DFT results

## (110) CuHf₂Pt surface (#123), 9.4 Å film
PBEsol results
remark: doubtful: it includes the strain energy of another functional's geometry
surface energy σ: 1.84 J/m²

## ordered WS₁.₅Se₀.₅ (#156), In(W) (next to 6 S), 1 in 8
MACE-MPA-0+D3(BJ) (machine-learned potential) results
ΔE_sub: 3.77 eV

## ZnSnO3 (C2/m), (001) surface, 11.8 Å film
PBE+D3(BJ) results
VBM depth below vacuum: 7.52 eV

## F₄MnNi (#65), Ga(Ni), 1 in 4
PBEsol results
total spin magnetic moment of the cell: 15 μ_B
highest spin moment of any atom: 4.106 μ_B

## K2Ag2SeTe (P4mm), neutral Ag interstitial, 24-atom cell, from the pure elements
PBE+D4 results
remark: doubtful: it includes the strain energy of another functional's geometry
energy of formation: 2.02 eV

## HgSbS3 (P-1), sheet, 2 layers
HSE06@PBE results
computed energy gap: 1.85 eV

## Cu3Al (Pmmn), (100) surface, 6.3 Å film
LDA results
computed energy gap: 0.00 eV

## Cl₂Li₅N (#166), O(N), 1 in 4
PBEsol results
remark: doubtful
total spin magnetic moment of the cell: 0.338 μ_B
highest spin moment of any atom: 0.004 μ_B

## germanium diiodide (#166), atomically thin sheet, 3 layers
LDA results
computed smallest valence-to-conduction band gap at the same k-point: 1.949 eV
observed: bulk GeI2 (P-3m1): band gap 2.59 eV (optical measurement)

## B2AsSb (R3m), (11-20) surface, 8.9 Å film
HSE06 results
VBM depth below vacuum: 5.27 eV

## ordered BiSbSe₁.₅S₀.₅Te (#6), atomically thin sheet, 1 layer
PBE+D3 results
remark: doubtful
VBM depth below vacuum: 5.63 eV

## AgGaOS (#25)
r2SCAN+D3(BJ) results
remark: doubtful
density of electronic states g(E) within roughly 0.4 eV on either side of the Fermi level: 0.075 states/eV per atom

## ordered ZnSi₀.₂₅Ge₀.₇₅N₂ (#1)
r2SCAN results
direction-averaged optical dielectric constant: 5.142
mean long-wavelength refractive index: 2.268

## RhGe (Pnma), (100) surface, 8.5 Å film
PET-MAD-S 1.6 (machine-learned potential) results
surface energy σ: 2.04 J/m²

## CuO₂Zn, (110) thin film, about 8 Å thick ({110} on the underlying tetragonal axes), with Pb for the outermost Cu
LDA results
work function φ: 4.85 eV

## SnSiC2 (P3m1), neutral C-on-Si antisite (site 1 of 3), 36-atom cell, from the pure elements
AM05 results
remark: doubtful: it includes the strain energy of another functional's geometry
energy of formation: 5.07 eV

## (110) CoCu₃ surface (#47), 6.1 Å film
BLYP results
remark: doubtful: it includes the strain energy of another functional's geometry
surface energy σ: 1.20 J/m²

## (100) zinc oxide surface (#136), 5.6 Å film
HSE06@PBE results
computed smallest valence-to-conduction band gap at the same k-point: 3.148 eV
observed: bulk ZnO (P63mc): band gap 3.2 eV (300 K)

## ordered Cd₀.₇₅Hg₀.₂₅S (#8)
r2SCAN results
atomic volume: 25.6 Å^3/atom

## Ga₅InSe₆ (#8), atomically thin sheet, 2 layers
PBE+D3(BJ) results
remark: doubtful
VBM depth below vacuum: 5.46 eV

## (001) orthorhombic lanthanum scandate surface, 11.3 Å film
PBE results
EA: 1.78 eV

## scandium aluminate (#161), Co(Al), 12.5% Co
PBE results
a: 5.112 Å
cell parameter along the c axis: 13.32 Å
mean distance between the dopant and its 6 nearest neighbours: 1.956 Å
relative variation of the volume per atom: 0.000 %

## Br₃Cl₃CsPdRb (#5)
PBEsol results
enthalpy of formation: -1.22 eV per atom

## AgCu₃O₂ (#166)
PBE results
remark: doubtful: the cell and its end members may not have kept one structure
formation energy referenced to the Pn3̄m phases of Cu₂O and Ag₂O: -27.24 meV per atom